Calculated properties

- ordered PbCdS₁.₅Te₀.₅ (space group P4mm): HSE (remark: doubtful: it includes the strain energy of another functional's geometry) formation energy -0.45 eV per atom
- TaTiMn₄B₂ (space group Amm2), +2.4% uniaxial deformation along [100]: r²SCAN (remark: doubtful) magnetic moment 1.12 μB per atom
- Be₄CdSnS₆ (space group P2/m): GGA-PBEsol density of states within about 0.4 eV of the Fermi level 0.053 states/eV per atom, shear modulus (Hill average) 44.49 GPa, Young's modulus (Hill average) 114.4 GPa, Poisson's ratio (Hill average) 0.286, longitudinal speed of sound in a polycrystal 5.909 km/s, transverse speed of sound in a polycrystal 3.236 km/s
- C₂₆H₁₆ (space group P1̄): r²SCAN+D3(BJ) (remark: doubtful: the gap is so narrow that the bands may be crossed or inverted) theoretical band gap 0.14 eV; vs observed: optical gap = 1.4 eV (lowest singlet exciton)
- Cs₂CeI₆ (space group P3̄m1): GGA-PBEsol hole mass (harmonic mean over directions) 0.900 m_e, shear modulus (Hill average) 3.87 GPa, Young's modulus (Hill average) 10.34 GPa, elastic constant C11 20.84 GPa, elastic constant C12 7.94 GPa
- ScIrCoGe (space group F-43m), at 10 GPa: r²SCAN theoretical band gap 0.00 eV
- CsCl-type barium sulfide, under an applied pressure of 1.5 GPa: HLE17 hole mass (harmonic mean over directions) 0.577 m_e
- Fe₅Ir (space group Cmmm), under an applied pressure of 5 GPa: r²SCAN-L theoretical band gap 0.00 eV
- MnCoZn4 (space group Immm): GGA-PBEsol (remark: without LO-TO splitting) highest zone-center phonon 264 cm⁻¹
- BAlAs₂ (space group P3m1): GW (G0W0 from r²SCAN) theoretical band gap 0.87 eV
- Ti₃C₂O (space group C2/m): r²SCAN+D3(BJ)-ATM density of states within about 0.4 eV of the Fermi level 0.330 states/eV per atom
- Mg2MnSe3 (space group Imm2): GGA-PBEsol (remark: doubtful) hole mass (harmonic mean over directions) 0.436 m_e
- MnRhCoSi (space group F4̄3m): r²SCAN magnetic moment 1.25 μB per atom
- TlTeS (space group P21/c): GGA-PBEsol reflectance at 589 nm 52.11 %, refractive index at 589 nm 3.643, extinction coefficient at 589 nm 2.978, refractive index at 193 nm 1.500, extinction coefficient at 193 nm 1.843
- NbV₅ (space group Cmmm): r²SCAN theoretical band gap 0.00 eV
- Sn₂ZnN (space group P6₃/mmc): DFT-LDA volume 17.2 Å³ per atom
- Ta₆FeP₂ (space group P6̄2m): GGA-PBEsol density of states within about 0.2 eV of the Fermi level 0.702 states/eV per atom, shear modulus (Hill average) 103.0 GPa, Young's modulus (Hill average) 270.1 GPa, elastic constant C11 383.7 GPa, elastic constant C12 171.2 GPa, elastic constant C13 174.8 GPa
- Sr2SnO4 (space group P42/ncm), +2.4% biaxial strain in the (001) plane: r²SCAN (remark: doubtful) hole mass (harmonic mean over directions) 9.251 m_e
- molybdenum disulfide (space group P6₃mc): DFT-LDA volume 16.3 Å³ per atom; vs observed: MoS2 (R3m): volume = 17.68 Å³/atom (diffraction)
- VCo₂ (space group Immm): GGA-PBEsol density 8.583 g/cm³, mean distance to the nearest neighbour 2.465 Å, lattice constant a 2.495 Å, lattice constant b 3.466 Å, lattice constant c 7.554 Å, mean distance from the Co site to its 12 nearest neighbours 2.486 Å
- VMo₂Si₃C₆ (space group P3m1): r²SCAN volume 11.4 Å³ per atom
- Zr4N3 (space group Cmmm): GGA-PBEsol volume 13.5 Å³ per atom
- Pt₂CoPdNi₄Si₄ (space group Amm2), (001)-plane biaxial strain: -1%: GGA-PBEsol volume 12.0 Å³ per atom
- ordered Hg₀.₂Zn₀.₄Cd₀.₄S₀.₂Te₀.₈ (space group P1), P1 chemical order, 50% hetero-pairs: r²SCAN formation energy -0.52 eV per atom